{"formula": "Ni₆In₂C", "sg": "Fm-3m, #225", "xc": "DFT-PBEsol", "volume [Å3/atom]": 12}
{"formula": "VNbMoP₃", "sg": "R3, #146", "case": "+1.6% (0001) biaxial strain", "xc": "DFT-HSE06", "remark": "without LO-TO splitting", "highest phonon wavenumber at q = 0 (without LO–TO splitting) [cm^-1]": 423}
{"formula": "Nb₂Mn₃Ge", "sg": "R-3m, #166", "xc": "DFT-PBEsol", "near-Fermi-level density of states (DOS, window half-width ≈ 0.2 eV) [states/eV per atom]": 1.016, "spin polarisation of the electronic states near the Fermi level [%]": 55.68, "arithmetic mean of the Voigt and Reuss shear moduli [GPa]": 100.7, "Hill Young's modulus E_H [GPa]": 263.8, "elastic modulus C11 [GPa]": 361.7, "elastic modulus C12 [GPa]": 181.5}
{"formula": "ZrTaFe2", "sg": "P4/mmm", "xc": "DFT-HSE06", "remark": "doubtful", "volume [Å3/atom]": 17}
{"formula": "TlNiF₆", "sg": "R-3, #148", "xc": "rMS-RPBEl", "magnetic moment per atom [μB per atom]": 0.1}
{"formula": "rhombohedral perovskite BiAlO₃", "xc": "r²SCAN+D3(BJ)-ATM", "volume [Å3/atom]": 11}
{"formula": "Co₂NbSi₃", "sg": "P-4m2, #115", "xc": "DFT-r2SCAN", "volume [Å3/atom]": 14}
{"formula": "MgZn₃S₃Se", "sg": "Amm2, #38", "case": "-2% (001) biaxial strain", "xc": "DFT-r2SCAN", "lattice constant a [angstrom]": 3.827, "unit cell dimension b [angstrom]": 7.666, "c lattice constant [angstrom]": 11.33, "density [g/cm^3]": 3.952, "average distance from each atom to its closest neighbor [angstrom]": 2.348, "minimum distance from Se to its nearest neighbors [angstrom]": 2.434}
{"formula": "V₃PtB₄", "sg": "Pmmm, #47", "xc": "r²SCAN+SOC", "calculated band-gap energy [eV]": 0.0}
{"formula": "Ca₂FeCo₃Si₂P₂", "sg": "C2, #5", "case": "+1.2% (001) biaxial strain", "xc": "DFT-r2SCAN", "lattice constant a [angstrom]": 5.460, "unit cell dimension b [angstrom]": 9.915, "c lattice constant [angstrom]": 5.372, "density [g/cm^3]": 4.921, "average distance from each atom to its closest neighbor [angstrom]": 2.368, "minimum distance from Fe to its nearest neighbors [angstrom]": 2.192}
{"formula": "Ca₂IrPt₃", "sg": "R-3m, #166", "xc": "AM05", "near-Fermi-level density of states (DOS, window half-width ≈ 0.2 eV) [states/eV per atom]": 0.415}
{"formula": "rhombohedral aluminium carbide", "sg": "R-3m, #166", "case": "under uniaxial strain of -4.5% in the [1-100] direction", "lab value": "unstrained Al4C3 (R-3m): band gap 2.3 eV (single crystal, optical absorption)", "xc": "DD-r²SCANH", "calculated band-gap energy [eV]": 1.7}
{"formula": "HfPtRhIn", "sg": "F-43m, #216", "xc": "DFT-r2SCAN", "near-Fermi-level density of states (DOS, window half-width ≈ 0.2 eV) [states/eV per atom]": 0.530, "⟨v_F⟩ [10⁵ m/s]": 5.568, "isotropically averaged Drude plasma energy [eV]": 5.176, "bulk resistivity × MFP, directional mean [10⁻¹⁶ Ω m²]": 11.02}
{"formula": "YZr₂N₃", "sg": "I4/mmm, #139", "case": "+0.5% (001) biaxial strain", "xc": "r²SCAN+SOC", "near-Fermi-level density of states (DOS, window half-width ≈ 0.2 eV) [states/eV per atom]": 0.265, "E_strain [meV/atom]": 1.039, "average in-plane stress (σ_xx + σ_yy)/2 (tensile > 0) [GPa]": 2.553}
{"formula": "Zr₂AlC", "sg": "R3m, #160", "xc": "SevenNet-0 (machine-learned potential)", "volume [Å3/atom]": 18}
{"formula": "InGaAl₂N₄", "sg": "I-42m, #121", "case": "+1.2% (001) biaxial strain", "xc": "DFT-r2SCAN", "strain perpendicular to the (001) plane [%]": -1.447}